Calculations on cubic TiWTc2 (space group Fm-3m, No. 225) with DFT (r2SCAN) yield a ρ(300 K) for 8 nm × 8 nm wire from r2SCAN of 31.1 μΩ cm. Calculations on K2PtAs2 (space group Cmcm) with r2SCAN+rVV10 (remark: without LO-TO splitting) yield an ω_max(Γ) of 299 cm⁻¹. With r2SCAN+rVV10 with independent particles and HSE06's gap, at long wavelengths, we obtain for trigonal BaAlGeF (space group P3m1, No. 156) a zero-frequency birefringence at the independent-particle level of 0.775 and a n(0) (IPA) of 3.11. With time-dependent r2SCAN, we obtain for trigonal LiNbO3 a main peak position of the TDDFT energy-loss function of 25.1 eV. Calculations on hexagonal BaMg5 (space group P6/mmm, No. 191) with DFT (r2SCAN) yield a calculated bandgap energy of 0.00 eV. With DFT (r2SCAN), we obtain for SrPt2Cd4 (space group P42/mnm) a mass density of 10.03 g/cm^3, an E_hull (compound itself excluded from the hull) of -27 meV atom⁻¹, a cohesive energy of 3.02 eV/atom and an electronic DOS g(EF) of 0.32 per eV per atom. With DFT (r2SCAN), we obtain for rhombohedral Be3TaBO7 (space group R3m, No. 160) a largest squared coupling factor of the longitudinal thickness mode of 0.4 %, a largest d33 over all crystal orientations of 1.4 pC/N, an e33,max of 0.40 C m⁻², a maximum e31,f of 0.38 C m⁻², a piezoelectric voltage coefficient g33 along the direction of its maximum of 13.7 mV m/N and a highest thin-film figure of merit for energy harvesting (e31,f²/ε) of 1.6 GPa. Calculations on monoclinic RbTl2Cr3O12 (space group C2/m, No. 12) with DFT (r2SCAN) yield a mass density of 4.53 g/cm^3, an E_hull (compound itself excluded from the hull) of -1 meV atom⁻¹ and a cohesive energy of 4.38 eV/atom. With DFT (r2SCAN), we obtain for K2PtH6 (space group Fm-3m) a maximum eigenvalue of the hole effective-mass tensor of 4.23 m₀, a hole DOS mass of 23.29 m₀, a splitting between the top two valence bands at the VBM of 0.33 eV, a smallest energy separation to the next band among states near the valence band maximum of 0.00 eV and a valence-band complexity factor of 12.9. Calculations on orthorhombic AuSbO4 (space group Cmmm, No. 65) with r2SCAN+rVV10 yield a calculated Kane energy parameter of the lowest vertical band-to-band transition of 0.00 eV. With DFT (r2SCAN), we obtain for monoclinic Na3BO3 (space group P21/c, No. 14) a total magnetic moment per atom of 0.00 μ_B/atom. Calculations on tetragonal DyThSbO2 (space group P4/nmm, No. 129) with DFT (r2SCAN) yield a mass density of 9.12 g/cm^3 and an E_hull (compound itself excluded from the hull) of 52 meV atom⁻¹. Calculations on tetragonal BiOBr (space group P4/nmm, No. 129) with r2SCAN, of the electrons alone, at long wavelengths yield a double refraction of 0.385 and a refraction index of 2.436. In experiments on BiOBr (layered BiOBr, P4/nmm), the refractive index is 2.2 (nanostructure, at 1550 nm, in the basal plane, spectral ellipsometry). With hybrid DFT (HSE06), we obtain for tetragonal RbN4Br (space group P4/mmm, No. 123) a calculated bandgap energy of 3.86 eV. With hybrid DFT (HSE06), we obtain for orthorhombic KSrP (space group Pnma, No. 62) a calculated bandgap energy of 2.20 eV. Calculations on tetragonal TlAg2AlSe4 (space group I-4, No. 82) with hybrid DFT (HSE06) yield a calculated min. direct gap of 1.02 eV.